Calculated properties

- monoclinic CrTa₄NbB₆ (space group P2/m, no. 10): PET-OMat-S (machine-learned potential) (remark: without LO-TO splitting) highest zone-center phonon frequency 696 cm⁻¹
- cubic KVN₂ (space group Fd3̄m, no. 227): PET-OMat-S+D3(BJ) (machine-learned potential) shear modulus (Hill average) 29.78 GPa, Young's modulus (Hill average) 81.85 GPa, elastic constant C11 129.5 GPa, elastic constant C12 97.83 GPa, elastic constant C44 45.40 GPa, Poisson's ratio (Hill average) 0.374
- orthorhombic Fe₄Co₃PdB₄ (space group Amm2, no. 38): r²SCAN formation energy -0.2 eV per atom
- orthorhombic CrBrI₂ (space group Amm2, no. 38): optPBE-vdW (remark: not the ground state) volume 35 Å³ per atom
- tetragonal Mn₅Pt₄Au (space group P4/mmm, no. 123), spins alternating (110) planes: r²SCAN volume 15 Å³ per atom
- orthorhombic Au₂SiSe₃ (space group Cmc2₁, no. 36): GGA-PBEsol mean electron effective mass 0.31 electron masses
- tetragonal TaGeBi (space group P4/nmm, no. 129): r²SCAN formation energy 0.0 eV per atom
- tetragonal Ba₂Mg₂AsSbF₂ (space group P4mm, no. 99): HSE06 calculated smallest direct gap 1.749 eV
- rhombohedral SrZnO₂ (space group R3̄m, no. 166), +1% biaxial strain in the (10-10) plane: r²SCAN volume 19 Å³ per atom [observed: unstrained SrZnO2 (Pnma): volume 13.90 Å³/atom (diffraction)]
- rhombohedral NaLiHfTeO₆ (space group R3, no. 146): SevenNet-l3i5 (machine-learned potential) (remark: without LO-TO splitting) highest zone-center phonon frequency 678 cm⁻¹
- tetragonal CrMoN₂ (space group P4/mmm, no. 123): MACE-MPA-0 (machine-learned potential) formation energy -0.3 eV per atom
- YScTi2V2Ir4 (space group C222), -4.5% biaxial strain in the (001) plane, other dimensions held: HISS density of states within about 0.2 eV of the Fermi level 0.397 states/eV per atom, energy relative to the unstrained cell 108.5 meV/atom, mean in-plane stress, positive in tension -23.90 GPa
- hexagonal BaPt (space group P6₃/mmc, no. 194): RPA@r2SCAN (remark: doubtful: it includes the strain energy of another functional's geometry) formation energy -0.8 eV per atom
- monoclinic InNi₃Sn₃ (space group Cm, no. 8): HISS calculated band gap 0.0 eV
- orthorhombic Tl₂MgFCl₃ (space group Immm, no. 71): HSE06 density 5.330 g/cm³, mean distance to the nearest neighbour 2.579 Å, lattice constant a 3.924 Å, lattice constant b 5.209 Å, lattice constant c 17.02 Å, mean distance from the Mg site to its 2 nearest neighbours 1.962 Å
- ZrFeC2 (space group P4/nmm): PET-OMat-S (machine-learned potential) (remark: without LO-TO splitting) highest zone-center phonon frequency 1019 cm⁻¹
- orthorhombic BaYCuTe₃ (space group Cmcm, no. 63): GGA-PBEsol median energy of the optical transitions 3.652 eV
- tetragonal Na₂H₄InO₄Br (space group P4/nmm, no. 129), on the lattice of Na2H4InO4Cl: GW (G₀W₀@r2SCAN) calculated band gap 6.1 eV
- cubic MoCu (space group Pm3̄m, no. 221): r²SCAN volume 14 Å³ per atom
- orthorhombic Ta₄ReWMnCr (space group Pmm2, no. 25): GGA-PBEsol volume 15 Å³ per atom
- tetragonal Ce₂Pt₄ZnAl₃ (space group P4̄m2, no. 115), on the lattice of Ce2Pt4ZnSn3: PBEsol+SOC density of states within about 0.2 eV of the Fermi level 2.130 states/eV per atom, largest spin moment on one atom 0.743 μB, largest orbital moment on one atom, in size 0.763 μB
- rhombohedral Ga₄Al₃NP₆ (space group R3m, no. 160): MACE-MPA-0 (machine-learned potential) formation energy -0.5 eV per atom
- rhombohedral Zr₂Ti₂CN₃ (space group R3m, no. 160), +2.4% uniaxial strain along [0001]: r²SCAN lattice constant a 3.134 Å, lattice constant c 31.50 Å, density 6.177 g/cm³, mean distance to the nearest neighbour 2.205 Å, shortest distance from Zr to its first shell of neighbours 2.266 Å, longest distance from Zr to its first shell of neighbours 2.313 Å
- trigonal ZrSnPtS₆ (space group P3m1, no. 156), +1% biaxial strain in the (0001) plane, other dimensions held: r2SCAN+D3(BJ) hole mass (harmonic mean over directions) 1.551 m_e, energy relative to the unstrained cell 2.499 meV/atom, mean in-plane stress, positive in tension 1.937 GPa